{"compound": "SnCd3STe3", "space_group": "Pm", "method": "r2SCAN", "bulk modulus [GPa]": 34}
{"compound": "NbNi6Cd", "space_group": "P4/mmm", "method": "HSE06", "bulk modulus [GPa]": 185}
{"compound": "BeAg2GeS4", "space_group": "I-4", "method": "PET-OMAD-S (machine-learned potential)", "bulk modulus [GPa]": 72}
{"compound": "HgSnAsSb", "space_group": "R3m", "method": "PET-OMat-S (machine-learned potential)", "bulk modulus [GPa]": 36}
{"compound": "rock-salt titanium carbide", "expt.": "bulk modulus = 240 GPa", "method": "PBEsol", "bulk modulus [GPa]": 267}
{"compound": "ordered ZrSiTe0.5Se0.5", "space_group": "P4mm", "method": "PET-MAD-S 1.6 (machine-learned potential)", "bulk modulus [GPa]": 48}
{"compound": "Ta2NbGa2", "space_group": "P4/mbm", "method": "PBEsol", "bulk modulus [GPa]": 194}
{"compound": "SnGe3Si8", "space_group": "P3m1", "method": "PET-MAD-S 1.6 (machine-learned potential)", "bulk modulus [GPa]": 77}
{"compound": "KGaGeBrCl5", "space_group": "P1", "method": "PBEsol", "bulk modulus [GPa]": 15}
{"compound": "FeSi", "space_group": "Pm-3m", "system": "at 6 GPa", "expt.": "FeSi (Pm-3m): bulk modulus = 225 GPa (powder, experimental equation of state to 67 GPa)", "method": "r2SCAN", "bulk modulus [GPa]": 298}
{"compound": "ordered Cs0.5K0.5AgO2", "space_group": "C2", "method": "HISS+SOC", "bulk modulus [GPa]": 21}
{"compound": "TiZr2S2Se4", "space_group": "C2/m", "method": "rVV10", "bulk modulus [GPa]": 37}
{"compound": "La2Al3Si", "space_group": "Pmm2", "method": "SevenNet-0 (machine-learned potential)", "bulk modulus [GPa]": 64}
{"compound": "SrRh2P2", "space_group": "P3_221", "method": "PBEsol", "bulk modulus [GPa]": 128}
{"compound": "La3P2Te", "space_group": "Immm", "method": "MACE-MPA-0 (machine-learned potential)", "bulk modulus [GPa]": 64}
{"compound": "ordered In0.5Al0.5P0.5Sb0.5", "space_group": "Pmc2_1", "method": "PBEsol", "bulk modulus [GPa]": 60}